First-principles data

We ran SevenNet-l3i5 (machine-learned potential) on AgYSTe (R3m) and found that its E_form is -1.07 eV atom⁻¹.

When NbAsO5 (niobium oxide arsenate) (P4/nmm, tetragonal) (+2% axial strain along [110] at fixed cross-section) is calculated with MACE-MPA-0+D3(BJ) (machine-learned potential), the ΔE vs. the undeformed cell is 3.177 meV atom⁻¹ and the σ (uniaxial, tension positive) is 3.734 GPa.

We ran GGA-PBE on Na2Bi2S3Se (Imm2, orthorhombic) (-1.2% uniaxial strain parallel to [010]) and found that its atomic volume is 24.6 A^3/atom.

When BiAlSe3 (R3c, rhombohedral) is calculated with MACE-MPA-0 (machine-learned potential), the C44 is 12.11 GPa, the Poisson's ratio (Voigt–Reuss–Hill average) is 0.368, the longitudinal sound velocity vl (polycrystalline) is 3.193 km/s, the shear sound speed (polycrystalline) is 1.461 km/s and the Debye temperature from elastic constants is 166.2 K.

We ran GGA-PBE on HfTiO4 (hafnium titanate) (P21/m, monoclinic) (at a pressure of 1.5 GPa) and found that its largest O–ligand distance in the first coordination shell is 2.310 Å and its volumetric change is -1.062 %.

We ran MEAM (force field) on CsCl-type NiMn (-4.5% uniaxial strain parallel to [111]) and found that its atomic volume is 11.4 A^3/atom. Experimentally, unstrained NiMn (Pm-3m) has a volume of 13.23 Å³/atom (diffraction).

When Ta2NbCrV2C4 (Pm, monoclinic) is calculated with DFT-LDA (remark: doubtful: it includes the strain energy of another functional's geometry), the E_form is -0.45 eV atom⁻¹.

We ran GGA-PBE on TaNb2Ni3 (Pmma, orthorhombic) and found that its cell length a is 13.27 Å, its unit-cell parameter b is 2.762 Å and its unit-cell parameter c is 4.707 Å.

When YTe (P63/mmc) is calculated with DFT-LDA, the atomic volume is 27.7 A^3/atom. Measurements on YTe (Fm-3m) find a volume of 28.30 Å³/atom (diffraction).

We ran GGA-PBE on AuLiZn2 (Fm-3m, cubic) (at the lattice parameters of AuScZn2) and found that its bulk elastic modulus is 49 GPa.

When LaNbO4 (lanthanum niobate) (Cmmm, orthorhombic) is calculated with GGA-PBE, the theoretical minimum direct energy gap is 2.392 eV. In experiments on LaNbO4 (monoclinic fergusonite, C2/c), the band gap is 4.35 eV (powder, UV-vis diffuse reflectance).

We ran PET-OMat-S (machine-learned potential) on Ru4GeSi3 (R3, rhombohedral) and found that its atomic volume is 13.6 A^3/atom.